We ran SCAN on AlB2Sb3 [P3m1] (remark: doubtful: it includes the strain energy of another functional's geometry) and found that its formation energy from the elements is 0.36 eV/atom.
When Cl2Zn [R-3m] (at a pressure of 0.5 GPa) is calculated with HSE06@PBE, the calculated direct band gap is 5.776 eV.
When AsGa2InP2 [P3m1] is calculated with r²SCAN, the hole eff. mass (directional harmonic avg.) is 0.183 mₑ.
When beta-N4Sn3 is calculated with PET-OMat-S (machine-learned potential), the elastic stiffness constant C44 is 20.20 GPa.
We ran PBEsol on Ag7Li [Fm-3m] ([001], [110] shear strain component = +4.5%) and found that its strain energy Es is 6.281 meV per atom and its shearing stress (τ) is 2.625 GPa.
We ran r²SCAN on BaO6Ru2Sr [Fm-3m] and found that its magnetic moment is 0.41 Bohr magnetons per atom.
As measured, unstrained V2Zr (Fd-3m) has a volume of 17.15 Å³/atom (diffraction). When C15 V2Zr [Fd-3m] (biaxially strained by +0.5% in the (110) plane) is calculated with PBEsol, the average volume per atom is 15.9 Å^3/atom.
We ran PBEsol on Mn2O3 [Ia-3] (+1.5% uniaxial strain along [001]) and found that its magnetic moment is 1.60 Bohr magnetons per atom.
When CuGaSTe [I212121] is calculated with PBE+D3(BJ) (remark: doubtful: the gap is so narrow that the bands may be inverted), the hole eff. mass (directional harmonic avg.) is 0.113 mₑ.
We ran PBEsol on Cd3S2Se [P3m1] (+2% strain along [0001], no Poisson relaxation) and found that its mean nearest-neighbour (NN) spacing is 2.568 Å, its shortest Se nearest-neighbour distance is 2.622 Å and its maximum first-shell bond length around selenium is 2.661 Å.
When Ba4HfO12V3 [Cmmm] is calculated with PBE+U, the lattice constant a is 7.979 Å, the b lattice parameter is 16.41 Å and the lattice constant c is 4.086 Å.
When N6Nb4TaZr [C2/m] is calculated with PBEsol, the formation energy from the elements is -1.34 eV/atom.
When an atomically thin sheet of Cl3Y is calculated with PBE, the lattice constant a is 6.949 Å, the mean nearest-neighbour (NN) spacing is 2.653 Å and the thickness d from the bottommost to the topmost atom is 2.994 Å.
When Ag4NiPdSn2 [Pm] (biaxially strained by +2% in the (001) plane) is calculated with PBEsol, the average volume per atom is 16.9 Å^3/atom.
When OsSb2 (Pnnm) is measured, the volume is 20.95 Å³/atom (diffraction). We ran PBEsol on marcasite-type OsSb2 and found that its average volume per atom is 21.3 Å^3/atom.
When VFe [Pm-3m] is calculated with CHGNet 0.3.0 (machine-learned potential), the aggregate compressional wave velocity VP is 5.925 km/s, the speed of sound (shear waves, polycrystal) is 2.001 km/s and the elastic-constant Debye temperature TD is 295.7 K.